At the DFT-PBEsol level, cubic VLaBa2O6 (Fm-3m, #225) shows a formation energy from the elements of -2.95 eV atom⁻¹.
According to DD-r²SCANH, monoclinic Te5Se3O16 (Pm, #6) has a theoretical energy gap of 5.39 eV.
According to DFT-r2SCAN, tetragonal Si4CGe3 (P-4m2, #115) has an average volume per atom of 18.1 Å³/atom.
At the DFT (LDA) level, tetragonal GaCd2AgTe4 (I-42m, #121) shows an average volume per atom of 31.4 Å³/atom.
At the DFT-r2SCAN level, trigonal TlPbRbBr6 (P312, #149) shows an electron effective mass of 1.10 m₀.
According to DFT-PBEsol, monoclinic In4Br3Cl (Cm, #8) has a density ρ of 5.136 g/cc, an average nearest-neighbor distance ⟨dNN⟩ of 2.947 Å, a unit cell dimension a of 8.866 Å, a b-axis lattice constant of 8.959 Å, a c lattice constant of 6.394 Å and a β (conventional cell) of 110.8 deg.
At the DFT-HSE06 level, Ba2LaTaO6 (C2/m) (-3% biaxial strain in the (001) plane) shows a theoretical energy gap of 4.92 eV.
According to DFT-HSE06, tetragonal Pt2HfSi2 (I4/mmm, #139) (cell parameters taken from HfNi2Si2) has a min. optical phonon freq. at Γ (imag. as negative) of -84.41 cm-1.
According to DFT-r2SCAN, tetragonal AgZrHf2 (P4/mmm, #123) has a formation energy from the elements of -0.02 eV atom⁻¹.
According to AM05, triclinic Ti2Sr2Ba2Te3Se5 (P1, #1) (remark: doubtful: it includes the strain energy of another functional's geometry) has a formation energy from the elements of -1.46 eV atom⁻¹.
At the DFT-PBEsol level, β-cristobalite SiO2 (I-42d, #122) (+1.5% equibiaxial strain in (110)) shows an average volume per atom of 15.6 Å³/atom. Experiment gives unstrained SiO2 (P3221) a volume of 12.58 Å³/atom (298 K, diffraction).
According to DFT-PBEsol, Ga5P2Sb3 (Imm2) (remark: without LO-TO splitting) has a top zone-centre optical mode of 352 cm-1.